Simulation summary

HfSbSr (space group I4/mmm) / HSE (remark: without LO-TO splitting) / highest phonon wavenumber at q = 0 (without LO–TO splitting) 160 1/cm
Au8MnNiSc2 (space group I4/mmm) / GGA-PBEsol / E_f -0.38 eV/atom
As2Mg2Sr (space group P-3m1) / B1WC / computed bandgap 2.07 eV
CsH4K3 (space group I4/mmm), +0.8% biaxial strain in the (001) plane / GGA-PBEsol (remark: without LO-TO splitting) / highest phonon wavenumber at q = 0 (without LO–TO splitting) 689 1/cm
Ga2Hf3Ru4Sc3 (space group I4/mmm) / GGA-PBEsol / incompressibility 150 GPa
L12 Cu3Fe (space group Pm-3m) / rVV10 (remark: not the ground state) / c12 129.6 GPa / c44 30.75 GPa / largest on-site spin moment 2.609 μ_B / isotropic Poisson ratio (VRH) 0.421
strontium orthostannate (space group P21/m) / HSE / computed bandgap 4.16 eV [experimental value: Sr2SnO4 (Cmce): optical gap = 4.6 eV (roughly, at an unstated temperature, by optical absorption)]
AgAsSe (space group P-3m1) / GGA-PBEsol (remark: without LO-TO splitting) / highest phonon wavenumber at q = 0 (without LO–TO splitting) 248 1/cm
MoPdTi (space group P4/nmm) / optB88-vdW / near-Fermi-level density of states (DOS, window half-width ≈ 0.2 eV) 0.642 states/eV per atom
Cu2GaPt3 (space group P2/m) / HSE / mean atomic volume 13.8 Å³ per atom
AlPd2Y3 (space group P4/mmm) / r²SCAN / mean atomic volume 22.2 Å³ per atom
HfN4TiZn2 (space group P2/m) / GGA-PBEsol / E_f -0.89 eV/atom